DFT results

Task: estimate the DFT (PBEsol) result for a nanosheet of GeSSe (ε_biax = +1% in plane) (remark: without LO-TO splitting).
Answer: ω_max(Γ) 368 cm^-1

Q: What does HSE06@PBE give for Ca4P2O [I4/mmm] (+3.38% shear strain between [001] and [110])?
A: The calculated minimum direct band gap is 2.477 eV.

Task: estimate the PET-MAD-S 1.6+D3(BJ) (machine-learned potential) result for Li4SrSe2F2 [No. 123] (remark: without LO-TO splitting).
Answer: ω_max(Γ) 463 cm^-1

Q: What does DFT (PBE) give for KCuH2Te2 [No. 6]?
A: The me* is 0.28 mₑ.

Experimentally, TiO2 (P42/mnm) has a band gap of 3.03 eV (rutile, direct forbidden).
Q: What does GW (G0W0 from PBE) give for rutile (TiO2)?
A: The calculated Eg is 3.16 eV.

Task: estimate the HSE06@PBE result for SnMgO2 [P4mm].
Answer: calculated minimum direct band gap 2.786 eV

Task: estimate the DFT (PBE) result for Ta3GeO8 [No. 121] (lattice fixed to that of Zr3GeO8) (remark: doubtful).
Answer: average DOS within approximately ±0.4 eV of the Fermi level 0.336 states/eV per atom

Task: estimate the LAK result for Sc5In2GaN8 [No. 8] ([100] axis strained by +1.5%, remaining dimensions unchanged).
Answer: harmonic average of the effective mass of holes over crystal directions 0.772 mₑ

Task: estimate the MACE-MPA-0 (machine-learned potential) result for Cr6RuIrN2 [No. 123] (+2% (001) biaxial strain).
Answer: strain energy 11.62 meV/atom and average of the two in-plane principal stresses (tension taken as positive) 7.946 GPa

Task: estimate the SevenNet-0 (machine-learned potential) result for B2 CuZr ([110] axis strained uniaxially by +1%).
Answer: strain energy 0.209 meV/atom and longitudinal stress in uniaxial tension (+) or compression (−) 0.395 GPa

Task: estimate the revTPSS result for InAlNSb [No. 156] (remark: doubtful: it includes the strain energy of another functional's geometry).
Answer: ΔEf 0.05 eV per atom

Q: What does r2SCAN+rVV10 give for MoTaS2Se2 [No. 187]?
A: The average DOS within approximately ±0.2 eV of the Fermi level is 0.422 states/eV per atom.

Q: What does DFT (PBEsol) give for ordered PdGe0.4Si0.6 [No. 12] (remark: doubtful: the average over energy may be far from the value at the Fermi level itself, and can even change the other way)?
A: The average DOS within approximately ±0.2 eV of the Fermi level is 0.331 states/eV per atom.

Task: estimate the r2SCAN meta-GGA result for TaNb2CO2 [Cm].
Answer: average DOS within approximately ±0.2 eV of the Fermi level 0.475 states/eV per atom

Experimentally, AlP (F-43m) has a smallest direct gap of 3.6 eV (298 K).
Task: estimate the r2SCAN meta-GGA result for wurtzite AlP.
Answer: calculated minimum direct band gap 2.930 eV

Q: What does r2SCAN meta-GGA give for ordered CdS0.75Te0.25 [No. 156]?
A: The frequency of the lowest Γ-point optical mode (negative values denote imaginary frequencies) is 25.98 cm^-1.

Task: estimate the DFT-LDA result for B3NP2 [No. 44] (+3% (100) biaxial strain).
Answer: harmonic average of the effective mass of holes over crystal directions 0.301 mₑ

Q: What does DFT (PBEsol) give for LaRu4As12 [Im-3] (on the lattice of LaRu4P12)?
A: The nearest-neighbor distance averaged over all atoms is 2.359 angstrom and the average distance from the As site to its 4 nearest neighbors is 2.355 angstrom.

Q: What does r2SCAN meta-GGA give for ScGaO3 [No. 155] (remark: doubtful: it includes the strain energy of another functional's geometry)?
A: The ΔEf is -2.93 eV per atom.

Experiment gives LiNbO3 (R-3c) a volume of 10.29 Å³/atom (diffraction).
Q: What does DFT (PBEsol) give for paraelectric LiNbO3?
A: The cell volume per atom is 10.6 Å^3/atom.

Task: estimate the PET-OMat-S (machine-learned potential) result for Ti4Ta2CN [P-3m1] (remark: without LO-TO splitting).
Answer: ω_max(Γ) 640 cm^-1

Task: estimate the DFT-LDA result for SnGeSe4 [P2/m].
Answer: cell volume per atom 22.9 Å^3/atom

Q: What does r2SCAN+rVV10 give for MoSn2S6 [No. 12] (remark: doubtful: it includes the strain energy of another functional's geometry)?
A: The ΔEf is -0.57 eV per atom.

Task: estimate the DFT-LDA result for NaHS [P21/m] (+3.6% shear strain between [001] and [010]).
Answer: frequency of the lowest Γ-point optical mode (negative values denote imaginary frequencies) 79.61 cm^-1

Task: estimate the DFT (PBEsol) result for InVO4 [No. 88] ([110] axis strained uniaxially by +0.75%).
Answer: strain energy 0.166 meV/atom and longitudinal stress in uniaxial tension (+) or compression (−) 0.734 GPa

Q: What does PET-OMat-S (machine-learned potential) give for Pt2Co2GeSi3 [No. 6]?
A: The Voigt–Reuss–Hill shear modulus is 73.43 GPa, the Young's modulus (Voigt–Reuss–Hill average) is 192.7 GPa, the Poisson's ratio from the Hill-averaged bulk and shear moduli is 0.312, the polycrystalline longitudinal sound velocity is 5.196 km s⁻¹, the speed of sound (shear waves, polycrystal) is 2.714 km s⁻¹ and the Debye temperature from elastic wave velocities is 376.5 K.

Q: What does GW (G0W0 from LDA) give for CaMg2Sb2 [No. 164] ([11-20] axis strained uniaxially by +1%)?
A: The calculated Eg is 1.32 eV.

Task: estimate the r2SCAN meta-GGA result for Ni6PbSb [No. 123] (remark: doubtful: it includes the strain energy of another functional's geometry).
Answer: ΔEf 0.03 eV per atom

Q: What does WC give for a nanosheet of BiSbI6?
A: The electron affinity (EA) is 3.74 eV.

Task: estimate the GFN1-xTB (tight binding) result for ordered AlAs0.75Sb0.25 [No. 160] (remark: without LO-TO splitting).
Answer: ω_max(Γ) 404 cm^-1

Task: estimate the PBE+U result for ReCrO3F2 [No. 11].
Answer: net spin moment 0.43 μB/atom

Task: estimate the DFT (PBE) result for Fe3Co2Ni [No. 10] (+1% (100) biaxial strain).
Answer: cell parameter a 6.215 angstrom, b 2.857 angstrom, lattice parameter c 8.143 angstrom, density 8.193 g/cm³, nearest-neighbor distance averaged over all atoms 2.449 angstrom and minimum first-shell distance around Co 2.433 angstrom